Simulation summary

AlTaTiC [No. 164], P-3m1 ordering, 0% unlike pairs; DFT-PBEsol; lattice parameter a 3.055 Å; lattice constant c 13.77 Å; mass per unit volume 7.990 g/cc; average nearest-neighbor distance ⟨dNN⟩ 2.312 Å
InBP2 [No. 160], biaxially strained by +1.2% in the (0001) plane; DFT-PBEsol; lattice parameter a 3.672 Å; lattice constant c 18.69 Å; mass per unit volume 4.280 g/cc; average nearest-neighbor distance ⟨dNN⟩ 2.125 Å; minimum first-shell coordination distance d_min of P 1.933 Å; maximum distance from P to its first-shell neighbors 2.200 Å
VTaLi2O6 [No. 146], uniaxial [0001] strain of +2%; DFT-PBE; lattice parameter a 5.083 Å; lattice constant c 13.98 Å; mass per unit volume 5.443 g/cc; average nearest-neighbor distance ⟨dNN⟩ 1.863 Å; minimum first-shell coordination distance d_min of Ta 1.877 Å; maximum distance from Ta to its first-shell neighbors 1.877 Å
Ca2SeSO6 [No. 31], biaxially strained by +2.4% in the (001) plane; DFT-PBE; lattice parameter a 8.653 Å; b-axis lattice constant 6.815 Å; lattice constant c 5.064 Å; mass per unit volume 3.194 g/cc; average nearest-neighbor distance ⟨dNN⟩ 1.786 Å; minimum first-shell coordination distance d_min of Se 1.720 Å
perovskite SrTaNO2 [I4/mcm], -1.2% biaxial strain in the (001) plane; DFT-PBEsol; lattice parameter a 5.528 Å; lattice constant c 8.249 Å; mass per unit volume 8.290 g/cc; average nearest-neighbor distance ⟨dNN⟩ 2.126 Å; minimum first-shell coordination distance d_min of Ta 2.003 Å; maximum distance from Ta to its first-shell neighbors 2.062 Å; vs experiment: unstrained SrTaNO2 (tetragonal perovskite, I4/mcm): a = 5.702, c = 8.054 Å
KSn4P3O12 [R3c], +1.2% biaxial strain in the (0001) plane; DFT-PBE; lattice parameter a 10.22 Å; lattice constant c 25.09 Å; mass per unit volume 3.510 g/cc; average nearest-neighbor distance ⟨dNN⟩ 1.738 Å; minimum first-shell coordination distance d_min of O 1.553 Å; maximum distance from O to its first-shell neighbors 1.560 Å; vs experiment: unstrained KSn4P3O12 (R3c): a = 9.712, c = 24.363 Å (X-ray diffraction), density 3.999 g/cm³ (X-ray density, X-ray diffraction)
GeSi9 [No. 44]; DFT-PBEsol; lattice parameter a 3.859 Å; b-axis lattice constant 19.29 Å; lattice constant c 5.454 Å; mass per unit volume 2.662 g/cc; average nearest-neighbor distance ⟨dNN⟩ 2.356 Å
MoWS2Se2 [No. 187]; PBE+D3(BJ); lattice parameter a 3.214 Å; lattice constant c 12.41 Å; mass per unit volume 7.505 g/cc; average nearest-neighbor distance ⟨dNN⟩ 2.469 Å; minimum first-shell coordination distance d_min of W 2.525 Å; maximum distance from W to its first-shell neighbors 2.525 Å
Ti2CN [No. 166], biaxially strained by -2% in the (0001) plane; DFT-PBE; lattice parameter a 2.975 Å; lattice constant c 30.10 Å; mass per unit volume 5.259 g/cc; average nearest-neighbor distance ⟨dNN⟩ 2.113 Å; minimum first-shell coordination distance d_min of N 2.110 Å; maximum distance from N to its first-shell neighbors 2.146 Å
WTaTiN3 [No. 6], at 4.5 GPa; DFT-r2SCAN; lattice parameter a 5.721 Å; b-axis lattice constant 2.879 Å; lattice constant c 7.516 Å; mass per unit volume 12.47 g/cc; average nearest-neighbor distance ⟨dNN⟩ 2.153 Å; minimum first-shell coordination distance d_min of Ti 2.145 Å
Sn3PO4F3 [No. 146], biaxially strained by +1% in the (0001) plane; DFT-PBE; lattice parameter a 12.45 Å; lattice constant c 4.718 Å; mass per unit volume 3.998 g/cc; average nearest-neighbor distance ⟨dNN⟩ 1.862 Å; minimum first-shell coordination distance d_min of F 2.116 Å; maximum distance from F to its first-shell neighbors 2.325 Å; vs experiment: unstrained Sn3PO4F3 (R3): a = 11.854, c = 4.627 Å (single crystal, 295 K, single-crystal X-ray diffraction)
Ga16Ni6PdTa6 [No. 225]; DFT-PBE; lattice parameter a 11.95 Å
copper scandium oxide [No. 187], at 7.5 GPa; DFT-PBEsol; lattice parameter a 3.555 Å; lattice constant c 4.204 Å; mass per unit volume 5.070 g/cc; average nearest-neighbor distance ⟨dNN⟩ 2.053 Å; minimum first-shell coordination distance d_min of Sc 2.053 Å; maximum distance from Sc to its first-shell neighbors 2.102 Å
AlGaBAs3 [No. 186]; PBE+D3(BJ); lattice parameter a 3.505 Å; lattice constant c 20.12 Å; mass per unit volume 5.157 g/cc; average nearest-neighbor distance ⟨dNN⟩ 2.310 Å
Li2K4AsP [No. 38], biaxially strained by +1.5% in the (001) plane; DFT-PBE; lattice parameter a 6.026 Å; b-axis lattice constant 10.18 Å; lattice constant c 7.927 Å; mass per unit volume 1.886 g/cc; average nearest-neighbor distance ⟨dNN⟩ 2.917 Å; minimum first-shell coordination distance d_min of Li 2.396 Å
ZrAl4C4 [No. 164], at 16 GPa; DFT-r2SCAN; lattice parameter a 3.260 Å; lattice constant c 21.42 Å; mass per unit volume 4.165 g/cc; average nearest-neighbor distance ⟨dNN⟩ 1.990 Å; minimum first-shell coordination distance d_min of Al 1.868 Å; maximum distance from Al to its first-shell neighbors 2.121 Å; vs experiment: ZrAl4C4 (P-3m1) at ambient pressure: a = 3.325, c = 21.972 Å (X-ray powder diffraction)
WO2, sheet; DFT-PBEsol; lattice parameter a 2.807 Å; average nearest-neighbor distance ⟨dNN⟩ 2.032 Å; z_max − z_min of the atomic positions 2.451 Å
NaSbSeTe, 2D slab, uniaxial strain of -1.2% parallel to the shortest primitive vector; DFT-PBEsol; lattice parameter a 4.176 Å; b-axis lattice constant 4.290 Å; average nearest-neighbor distance ⟨dNN⟩ 2.744 Å; z_max − z_min of the atomic positions 9.567 Å; minimum first-shell coordination distance d_min of Na 2.993 Å; maximum distance from Na to its first-shell neighbors 3.290 Å
NbTaLi2O6 [No. 148], biaxially strained by -1.5% in the (0001) plane; DFT-PBEsol; lattice parameter a 5.089 Å; lattice constant c 13.88 Å; mass per unit volume 6.142 g/cc; average nearest-neighbor distance ⟨dNN⟩ 1.960 Å; minimum first-shell coordination distance d_min of Li 1.955 Å; maximum distance from Li to its first-shell neighbors 1.955 Å
Al4ZnCdO8 [No. 216]; DFT-PBEsol; lattice parameter a 8.256 Å; mass per unit volume 4.884 g/cc; average nearest-neighbor distance ⟨dNN⟩ 1.940 Å
Ni5CoIr2Si8 [No. 6], uniaxial [010] strain of +1%; DFT-PBE; lattice parameter a 5.239 Å; b-axis lattice constant 3.372 Å; lattice constant c 11.64 Å; mass per unit volume 7.764 g/cc; average nearest-neighbor distance ⟨dNN⟩ 2.309 Å; minimum first-shell coordination distance d_min of Co 2.266 Å
SnTlIn2Ti12 [No. 187]; DFT-PBEsol; lattice parameter a 5.839 Å; lattice constant c 9.464 Å; mass per unit volume 6.697 g/cc; average nearest-neighbor distance ⟨dNN⟩ 2.887 Å; minimum first-shell coordination distance d_min of Sn 2.902 Å; maximum distance from Sn to its first-shell neighbors 2.920 Å
PbZrBa2O6 [No. 123], biaxially strained by +1.5% in the (001) plane; DFT-PBE; lattice parameter a 4.359 Å; lattice constant c 8.481 Å; mass per unit volume 6.896 g/cc; average nearest-neighbor distance ⟨dNN⟩ 2.314 Å; minimum first-shell coordination distance d_min of Zr 2.065 Å; maximum distance from Zr to its first-shell neighbors 2.179 Å
D022 titanium trialuminide [No. 139]; DFT (LDA); lattice parameter a 3.781 Å; lattice constant c 8.491 Å; mass per unit volume 3.525 g/cc; average nearest-neighbor distance ⟨dNN⟩ 2.673 Å; vs experiment: a = 3.83, c = 8.57 Å (D022), density 3.45 g/cm³ (D0_22)
Sn2S3Se [P3m1]; PBE+D3(BJ); lattice parameter a 3.705 Å; lattice constant c 11.69 Å; mass per unit volume 4.928 g/cc; average nearest-neighbor distance ⟨dNN⟩ 2.609 Å
Tl4Cl7 [No. 166], at 4 GPa; DFT-r2SCAN; lattice parameter a 6.947 Å; lattice constant c 42.19 Å; mass per unit volume 6.021 g/cc; average nearest-neighbor distance ⟨dNN⟩ 2.613 Å; average distance from the Tl site to the atoms in its nearest-neighbour shell 2.861 Å
WO3 [P4/nmm], -4.5% biaxial strain in the (110) plane; DFT-PBE; lattice parameter a 5.266 Å; lattice constant c 3.805 Å; mass per unit volume 7.308 g/cc; average nearest-neighbor distance ⟨dNN⟩ 1.820 Å; maximum distance from O to its first-shell neighbors 1.926 Å; perpendicular strain ε⊥ along the (110) normal 0.703 %; vs experiment: unstrained WO3 (P21/c): density 7.16 g/cm³ (specific gravity); unstrained WO3 (P4/nmm): a = 5.303, c = 3.935 Å (diffraction)
Zn4CdMg3O8 [No. 6], uniaxial [001] strain of -2%; DFT-PBEsol; lattice parameter a 5.714 Å; b-axis lattice constant 3.267 Å; lattice constant c 10.65 Å; mass per unit volume 4.860 g/cc; average nearest-neighbor distance ⟨dNN⟩ 1.973 Å; minimum first-shell coordination distance d_min of Mg 1.947 Å
disodium oxide [No. 225]; DFT-PBE; lattice parameter a 5.594 Å; mass per unit volume 2.352 g/cc; average nearest-neighbor distance ⟨dNN⟩ 2.422 Å; minimum first-shell coordination distance d_min of Na 2.422 Å; maximum distance from Na to its first-shell neighbors 2.422 Å; vs experiment: a = 5.56 Å (cF12), density 2.395 g/cm³
hcp iron; DFT-PBE (remark: doubtful); lattice parameter a 2.458 Å; lattice constant c 3.886 Å; mass per unit volume 9.123 g/cc; average nearest-neighbor distance ⟨dNN⟩ 2.406 Å; shortest Fe nearest-neighbor distance 2.406 Å; vs experiment: Fe (α, bcc, Im-3m): density 7.87 g/cm³ (298 K)
fcc indium; DFT-PBE; lattice parameter a 4.764 Å; mass per unit volume 7.052 g/cc; average nearest-neighbor distance ⟨dNN⟩ 3.369 Å; vs experiment: In (face-centred tetragonal, I4/mmm): density 7.3 g/cm³ (293.2 K)
TaSeS, 2D slab; DFT-PBE; lattice parameter a 5.888 Å; average nearest-neighbor distance ⟨dNN⟩ 2.522 Å; z_max − z_min of the atomic positions 3.486 Å